HSE06 gives P substituting for N (site 4 of 5) in Sc3GaAlN5 [R3m] (1 in 20) a calculated widest gap in the density of states around EF of 1.391 eV and a calculated E_gap (HOMO-LUMO) of 1.391 eV. r2SCAN predicts that P at the N position (next to 1 Ge and 3 Sc) in Ge1 N8 Sc6 Zn1 [P-42m] (1 of 16 replaced) has a calculated widest gap in the density of states around EF of 2.061 eV and a calculated E_gap (HOMO-LUMO) of 2.061 eV. LAK gives Se substituting for Pb in galena (PbS) [Fm-3m] (1 in 16) a calculated widest gap in the density of states around EF of 0.316 eV and a calculated E_gap (HOMO-LUMO) of 0.316 eV. Measurements on undoped PbS (galena, Fm-3m) find a band gap of 0.4 eV. PBEsol+D3(BJ) predicts that As1 Ga3 P2 [P6₃mc] has a calculated widest gap in the density of states around EF of 0.959 eV and a calculated E_gap (HOMO-LUMO) of 0.959 eV. r2SCAN gives a neutral missing Ga atom (site 8 of 8) in Ga4 N1 P3 [Cm] (supercell of 32 atoms) a calculated widest gap in the density of states around EF of 0.750 eV and a calculated E_gap (HOMO-LUMO) of 0.000 eV. PBEsol+D3 gives Be at the Cd position in hexagonal cadmium telluride (1 of 18 replaced) a calculated widest gap in the density of states around EF of 0.705 eV and a calculated E_gap (HOMO-LUMO) of 0.705 eV. As measured, CdTe (P63mc) has a band gap of 1.47 eV (film, UV-Vis absorption). SOGGA predicts that La2W2O9 [P-1] has a calculated widest gap in the density of states around EF of 3.167 eV and a calculated E_gap (HOMO-LUMO) of 3.167 eV. PBEsol gives Bi2 Ca2 O7 [Imma] a calculated widest gap in the density of states around EF of 0.548 eV and a calculated E_gap (HOMO-LUMO) of 0.548 eV. r2SCAN gives N substituting for Se (next to 1 Ag, 2 Sc and 1 Zr) in ScAgZrSe4 [Imma] (1 in 32) a calculated widest gap in the density of states around EF of 0.587 eV and a calculated E_gap (HOMO-LUMO) of 0.000 eV. r2SCAN0 gives N at the O position (site 8 of 8) in ordered Mg₀.₁₂₅Cd₀.₃₇₅Zn₀.₅O [Pm] (1 of 16 replaced) a calculated widest gap in the density of states around EF of 2.664 eV, a calculated E_gap (HOMO-LUMO) of 2.664 eV, a net spin magnetic moment per cell of 1 μ_B and a maximum site-projected spin moment of 0.687 μ_B. HSE06 gives As at the Si position in Cd1 Cu2 Se4 Si1 [Pmn2₁] (1 of 4 replaced) a calculated widest gap in the density of states around EF of 0.992 eV and a calculated E_gap (HOMO-LUMO) of 0.000 eV. HSE06+D3(BJ) gives AgC4N3 [Ima2] a calculated widest gap in the density of states around EF of 4.720 eV and a calculated E_gap (HOMO-LUMO) of 4.720 eV. HSE06 predicts that Cl at the Te position (site 7 of 7) in ordered W₀.₂₅Mo₀.₇₅S₀.₂₅Te₁.₇₅ [P1] (1 of 28 replaced) has a calculated widest gap in the density of states around EF of 0.897 eV and a calculated E_gap (HOMO-LUMO) of 0.000 eV. PBEsol+D3(BJ) predicts that Sb at the Cd position in wurtzite cadmium selenide (1 of 18 replaced) has a calculated widest gap in the density of states around EF of 0.650 eV and a calculated E_gap (HOMO-LUMO) of 0.000 eV. In experiments on undoped CdSe (P63mc), the band gap is 1.8 eV (0 K). HSE12 predicts that Ti substituting for In (next to 3 As and 1 Sb) in InAl2As2Sb [Pm] (1 in 4) has a calculated widest gap in the density of states around EF of 1.420 eV, a calculated E_gap (HOMO-LUMO) of 1.420 eV, a net spin magnetic moment per cell of 1 μ_B and a maximum site-projected spin moment of 0.912 μ_B. evGW0@r2SCAN predicts that a neutral Sb-on-In antisite (site 2 of 2) in InAl2Sb3 [Pm] (48-atom cell) (remark: doubtful) has a calculated widest gap in the density of states around EF of 0.590 eV. r2SCAN predicts that a neutral missing Se atom in Ag1 Bi1 O1 Se1 [P4/nmm] (supercell of 32 atoms) has a calculated widest gap in the density of states around EF of 0.570 eV and a calculated E_gap (HOMO-LUMO) of 0.570 eV. Measurements on undoped Ag1 Bi1 O1 Se1 (P4/nmm) find a band gap of 0.95 eV (powder, diffuse reflectance). HSEsol predicts that rhombohedral LaGaO3 [R-3c] has a calculated widest gap in the density of states around EF of 5.396 eV and a calculated E_gap (HOMO-LUMO) of 5.396 eV. Experiment gives LaGaO3 (Pnma) a band gap of 4.4 eV. LDA predicts that a neutral Hf interstitial in Ba2HfZrO6 [Fm-3m] (40-atom cell) (remark: doubtful: the moment doesn't fit the electron count, so bands are partly filled on this k-mesh) has a calculated widest gap in the density of states around EF of 2.309 eV and a calculated E_gap (HOMO-LUMO) of 0.000 eV. PBEsol predicts that Co substituting for Ni in NiTa2O6 [P42/mnm] (1 in 4) has a calculated widest gap in the density of states around EF of 0.248 eV and a calculated E_gap (HOMO-LUMO) of 0.248 eV. DSH predicts that CrO2F2 [P21/c] (remark: doubtful: this method may have relaxed the cell to another structure than the given one) has a calculated widest gap in the density of states around EF of 7.184 eV and a calculated E_gap (HOMO-LUMO) of 7.184 eV. r2SCAN+SOC predicts that Sb at the C position (site 2 of 3) in C3 Ga1 N1 Si3 [Pm] (1 of 12 replaced) has a calculated widest gap in the density of states around EF of 2.438 eV and a calculated E_gap (HOMO-LUMO) of 0.000 eV. HSE06 predicts that neutral Se on the Te site (next to 3 W) in ordered W₀.₇₅Mo₀.₂₅Se₁.₂₅Te₀.₇₅ [P1] (supercell of 24 atoms) has a calculated widest gap in the density of states around EF of 1.361 eV and a calculated E_gap (HOMO-LUMO) of 1.361 eV. HSE06 gives Bi at the S position in Cl6 K2 S1 [C2/m] (1 of 4 replaced) a calculated widest gap in the density of states around EF of 1.759 eV, a calculated E_gap (HOMO-LUMO) of 0.755 eV, a net spin magnetic moment per cell of 1 μ_B and a maximum site-projected spin moment of 0.144 μ_B. HSE06 gives neutral N on the B site in B1 C4 Cs1 N4 [I4₁/a] (supercell of 40 atoms) a calculated widest gap in the density of states around EF of 3.492 eV and a calculated E_gap (HOMO-LUMO) of 3.492 eV. rev-vdW-DF2 predicts that HfSnS2Se2 [P3m1] has a calculated widest gap in the density of states around EF of 0.481 eV and a calculated E_gap (HOMO-LUMO) of 0.481 eV. HSE06 predicts that As at the Sb position in ordered Ba₀.₅Sr₀.₅AgSb [P-3m1] (1 of 8 replaced) has a calculated widest gap in the density of states around EF of 0.487 eV and a calculated E_gap (HOMO-LUMO) of 0.487 eV. HSE06 gives Te at the S position (next to 2 Ca and 4 Ge) in Ca3 Ge1 S4 [Pmm2] (1 of 16 replaced) a calculated widest gap in the density of states around EF of 1.683 eV and a calculated E_gap (HOMO-LUMO) of 1.683 eV. HSE06 predicts that a neutral Ba vacancy (site 1 of 2) in BaO2 [Cmce] (24-atom cell) has a calculated widest gap in the density of states around EF of 3.059 eV, a calculated E_gap (HOMO-LUMO) of 1.036 eV, a net spin magnetic moment per cell of 2 μ_B and a maximum site-projected spin moment of 0.401 μ_B. HSE03 predicts that a neutral missing Rb atom in Br6 In1 Rb2 Sc1 [R-3] (supercell of 30 atoms) has a calculated widest gap in the density of states around EF of 2.292 eV, a calculated E_gap (HOMO-LUMO) of 0.541 eV, a net spin magnetic moment per cell of 1 μ_B and a maximum site-projected spin moment of 0.362 μ_B. HSE06 predicts that a neutral Pb-on-Cd antisite in a sheet of Pb3CdSSe3 (32-atom cell) has a calculated widest gap in the density of states around EF of 1.819 eV and a calculated E_gap (HOMO-LUMO) of 1.819 eV. HSE06 gives Ge2 S2 Te1 [Cc] a calculated widest gap in the density of states around EF of 2.177 eV and a calculated E_gap (HOMO-LUMO) of 2.177 eV.